Calculated properties

| crystal | symmetry | case | measured | theory | remark | result |
|---|---|---|---|---|---|---|
| In₄TeSeS₂ | No. 1 | - | - | PBEsol0 | doubtful: it includes the strain energy of another functional's geometry | energy relative to the Cm ordering with 50% unlike pairs -2.583 meV per atom |
| Sc₂Ti₃N₄ | No. 164 | - | - | SevenNet-0 (machine-learned potential) | - | average volume per atom 11.4 Å3/atom |
| RuGaCl₆ | No. 148 | biaxial ε∥ = +1.5%, (0001) plane | - | HSE06 hybrid DFT | - | net magnetic moment μ 0.12 μB/atom |
| Ge2TeSe6 | P-31m | - | - | BEEF-vdW | - | formation energy -0.05 eV/atom |
| MgTi₃N | No. 221 | - | - | WC | - | average volume per atom 14.4 Å3/atom |
| PbHg₃Te₄ | No. 8 | - | - | PET-MAD-S 1.6 (machine-learned potential) | - | maximum zone-centre phonon frequency ω_max of the modelled cell 133.0 cm^-1 |
| Sr₂CrTaO₆ | No. 127 | - | - | r2SCANh | not the ground state | net magnetic moment μ 0.30 μB/atom |
| TaIrGe | No. 111 | - | - | TASK | - | electronic density of states near the Fermi level (within about 0.4 eV) 0.112 states/eV per atom |
| BaCaTe₂ | No. 123 | at the lattice parameters of BaSrTe₂ | - | vdW-DF-C09 | - | computed bandgap energy 1.94 eV |
| C₁₆H₂₂O₈ | No. 2 | under 3 GPa pressure | - | DFT-LDA | - | conduction-band effective mass 6.06 m_e |
| BaBi2Sc2Se7 | R32 | - | - | SevenNet-l3i5 (machine-learned potential) | - | formation energy -1.00 eV/atom |
| NaSbS2 | P4/mmm | - | NaSbS2 (C2/c): optical gap 1.73 eV (at room temperature, by diffuse reflectance, on a powder) | PBEsol+D3(BJ) | - | computed bandgap energy 0.00 eV |
| Nb₃CrC₃ | No. 160 | biaxial ε∥ = -0.75%, (0001) plane | - | DFT (PBEsol) | - | computed bandgap energy 0.00 eV |
| pyrite-type GeN2 | Pa-3 | +1% biaxial strain in the (001) plane | - | GW (G₀W₀@PBEsol) | - | computed bandgap energy 3.51 eV |
| NaCuCdS2 | P3m1 | at 1.5 GPa | - | DSH | - | computed direct band gap 1.992 eV |
| Mg₂PN₃ | No. 36 | - | - | mBEEF | - | reciprocal of the direction-averaged inverse hole effective mass 1.195 m_e |
| rhombohedral KNbO3 | R3m | - | - | MACE-MPA-0 (machine-learned potential) | - | GH 29.07 GPa; Hill Young's modulus EH 79.14 GPa; C11 177.5 GPa; C12 67.25 GPa; C13 44.90 GPa; C33 187.8 GPa |
| Co₅Ni₃Ag₂ | No. 38 | at the lattice parameters of Co₅Ni₃Cu₂ | - | r2SCAN meta-GGA | - | net magnetic moment μ 1.08 μB/atom |
| Hf₂OsIn | No. 123 | - | - | PET-OMat-S (machine-learned potential) | - | softest optical mode frequency at q = 0 (negative if unstable) 68.09 cm^-1 |
| SrCaFePbO₆ | No. 216 | - | - | r2SCAN meta-GGA | - | electronic density of states near the Fermi level (within about 0.2 eV) 0.111 states/eV per atom; spin polarisation near the Fermi level 87.53 %; largest atomic spin magnetic moment 3.427 μB |
| Er2CCl2 | P-3m1 | - | - | DFT-LDA | - | largest atomic spin magnetic moment 2.706 μB |
| Zr₃TaSe₈ | No. 10 | - | - | r2SCAN+rVV10 | - | electronic density of states near the Fermi level (within about 0.4 eV) 0.289 states/eV per atom |
| GdCuGe | P63/mmc | - | - | PET-OMat-S (machine-learned potential) | - | GH 51.39 GPa; Hill Young's modulus EH 127.2 GPa; C11 176.2 GPa; C12 51.13 GPa; C13 53.27 GPa; C33 92.13 GPa |
| HfZrS₃Se | No. 8 | - | - | HLE17 | doubtful | conduction-band effective mass 0.76 m_e |
| C₄H₇BrINS₂ | No. 9 | under 3 GPa pressure | C4H7BrINS2 (Cc) at ambient pressure: volume 14.56 Å³/atom (293 K, diffraction) | r2SCAN+D3(BJ) | - | average volume per atom 12.0 Å3/atom |
| C₈H₁₈N₂Se₄ | No. 12 | - | - | r2SCAN+D3(BJ) | - | average volume per atom 11.7 Å3/atom |
| SbGaS2Se | Cm | - | - | r2SCAN meta-GGA | - | formation energy -0.43 eV/atom |
| Ti₈SiC₃ | No. 166 | - | - | PET-OMat-S (machine-learned potential) | - | GH 41.10 GPa; Hill Young's modulus EH 107.5 GPa; C11 220.5 GPa; C12 77.74 GPa; C13 33.80 GPa; C33 141.5 GPa |
| Fe2CoPt | I4/mmm | - | - | DFT (PBEsol) | - | average volume per atom 12.1 Å3/atom |
| RhCo₃Ag₃Cu | No. 115 | - | - | PBEsol+DMFT | - | largest long-lived d-shell local moment in the paramagnetic state 1.700 μB; max. instantaneous d moment 1.891 μB |
| lithium orthotellurate (Li₆TeO₆) | No. 148 | - | - | DFT-LDA | doubtful: it includes the strain energy of another functional's geometry | formation energy -2.12 eV/atom |
| LaCoGe | No. 129 | - | - | DFT-LDA | - | formation energy -0.66 eV/atom |